trigonal ordered Hg₀.₅Zn₀.₅Se [#156] by DFT-LDA → volume 24.8 Å3/atom
monoclinic Si₃Se₂O₄ [#5] by WC → me* 0.57 m0
VNbC2 [P-6m2] by DFT (PBE) → volume 12.0 Å3/atom
tetragonal ordered Mg₀.₅Zn₀.₅Te [#115], +0.8% (110) biaxial strain by DFT (PBE) → directionally averaged hole effective mass (harmonic mean) 0.282 m0, elastic strain energy 0.515 meV/atom, average of the two in-plane principal stresses (tension taken as positive) 0.354 GPa
orthorhombic chromium dioxide [#62], FM by DFT (PBE) → electronic DOS in a window of about ±0.4 eV centered on the Fermi energy 0.367 states/eV per atom, spin polarisation near the Fermi level 99.90 %, maximum spin magnetic moment on a single atom 2.068 Bohr magnetons
beta-silver telluride [#14], +1.6% (010) biaxial strain, out-of-plane dimension fixed by DFT (r2SCAN) → mean nearest-neighbour (NN) spacing 2.899 Å, shortest Te–neighbor distance in the first coordination shell 2.892 Å, largest Te–ligand distance in the first coordination shell 3.228 Å
tetragonal Sr₂RuNbO₆ [#123], +2% uniaxial deformation along [110] by MACE-MPA-0 (machine-learned potential) → elastic strain energy 2.801 meV/atom, stress along the uniaxial loading direction (positive for tension) 3.370 GPa
β-titanium by revPBE (remark: doubtful: the cell is unstable against strain in DFT) → C11 93.19 GPa, C12 113.4 GPa
monoclinic ZrWO₅ [#6] by DFT (r2SCAN) → shortest W–neighbor distance in the first coordination shell 1.787 Å, largest W–ligand distance in the first coordination shell 2.092 Å
In2AlP2As [Imm2], -1% uniaxial strain along [010] by GLLB-SC → directionally averaged hole effective mass (harmonic mean) 0.237 m0
tetragonal ScPb₂SbO₆ [#123], -1% uniaxial deformation along [110] by DFT (PBEsol) → volume 13.2 Å3/atom
SrBF4I [F-43m] by LAK → theoretical smallest direct gap 5.538 eV
luzonite-type Al₀.₂₅Ga₀.₇₅As by PBEsol+D3 → Hill shear modulus 41.74 GPa, E_VRH 105.2 GPa, C11 110.7 GPa, C12 54.10 GPa, C44 54.17 GPa
cubic GdLaNi₄ [#216] by DFT (PBEsol) → theoretical electronic band gap 0.00 eV
tetragonal MoRu [#123] by DFT (PBE) → theoretical electronic band gap 0.00 eV; vs expt.: Mo0.5Ru0.5 (alloy): band gap 0 eV (a metal, no gap)
wurtzite cadmium selenide, shear strain of +0.75% between the [112̄0] and [11̄00] directions by DFT (PBEsol) → lowest optical phonon frequency at Γ (imaginary shown as negative) 33.32 1/cm
Sn4GeS5Se5 [P3m1] by PET-OMat-S+D3(BJ) (machine-learned potential) → bulk elastic modulus 35 GPa
CdI2-type MgBr2 [P-3m1], +0.5% biaxial strain in the (0001) plane by DFT (r2SCAN) → theoretical electronic band gap 5.02 eV; vs expt.: unstrained MgBr2 (P-3m1): band gap 8.2 eV
rhombohedral La₂FeAlO₆ [#148], +1.2% uniaxial deformation along [11̄00] by PET-OMat-S (machine-learned potential) → elastic strain energy -2.082 meV/atom, stress along the uniaxial loading direction (positive for tension) 0.785 GPa
tetragonal ordered KTa₀.₅Nb₀.₅O₃ [#123], shear strain of +3.6% between the [100] and [001] directions by HSE06@PBE → theoretical electronic band gap 3.46 eV; vs expt.: unstrained KTa0.5Nb0.5O3 (alloy): band gap 3.6 eV
AlB2-type tungsten diboride by DFT (PBEsol) → ρ 13.08 g/cm³, mean nearest-neighbour (NN) spacing 1.961 Å, cell length a 3.013 Å, unit-cell parameter c 3.319 Å, mean distance d_avg of the 12 nearest atoms from the W site 2.404 Å; vs expt.: a = 3.02, c = 3.05 Å (AlB2 type); WB2 (hexagonal): density 12.75 g/cm³
cubic Na₄H₃F [#221], +0.5% uniaxial deformation along [110] by DFT (PBEsol) → volume 13.4 Å3/atom
orthorhombic Ag₂CuSn [#25] by DFT (PBE) → electronic DOS in a window of about ±0.2 eV centered on the Fermi energy 0.271 states/eV per atom
hexagonal boron nitride [#187] by hybrid DFT (HSE06) → theoretical electronic band gap 5.62 eV; vs expt.: optical gap 6.04 eV (deep-UV cryogenic micro-photoluminescence of the exciton)
ScN [P63/mmc] by DFT (PBE) → formation energy per atom -1.59 eV atom⁻¹; vs expt.: ScN (Fm-3m): formation enthalpy -285 kJ/mol (298 K)
Zr2Ti3N5 [I4/mmm], +0.75% biaxial strain in the (001) plane by PET-MAD-S 1.6 (machine-learned potential) → volume 10.9 Å3/atom
rhombohedral GaBAsP [#160] by DFT-LDA → theoretical smallest direct gap 1.196 eV
zinc-blende cadmium sulfide, +1.5% (111) biaxial strain, out-of-plane dimension fixed by DFT (PBEsol) → mean nearest-neighbour (NN) spacing 2.546 Å, shortest S–neighbor distance in the first coordination shell 2.546 Å, largest S–ligand distance in the first coordination shell 2.553 Å
trigonal ordered Hf₀.₅Ti₀.₅TaNbC₃ [#156], +1.2% uniaxial deformation along [0001] by DFT (PBEsol) → electronic DOS in a window of about ±0.4 eV centered on the Fermi energy 0.308 states/eV per atom, elastic strain energy 2.274 meV/atom, stress along the uniaxial loading direction (positive for tension) 5.504 GPa
orthorhombic ordered InCl₀.₅I₀.₅ [#38], -0.75% uniaxial deformation along [010] by rev-vdW-DF2 → me* 0.26 m0
Si3Ge7 [R3m] by PET-OMAD-S (machine-learned potential) → volume 21.8 Å3/atom
monoclinic Na₂LiAs₃S₆ [#10] by DFT (PBEsol) → volume 18.0 Å3/atom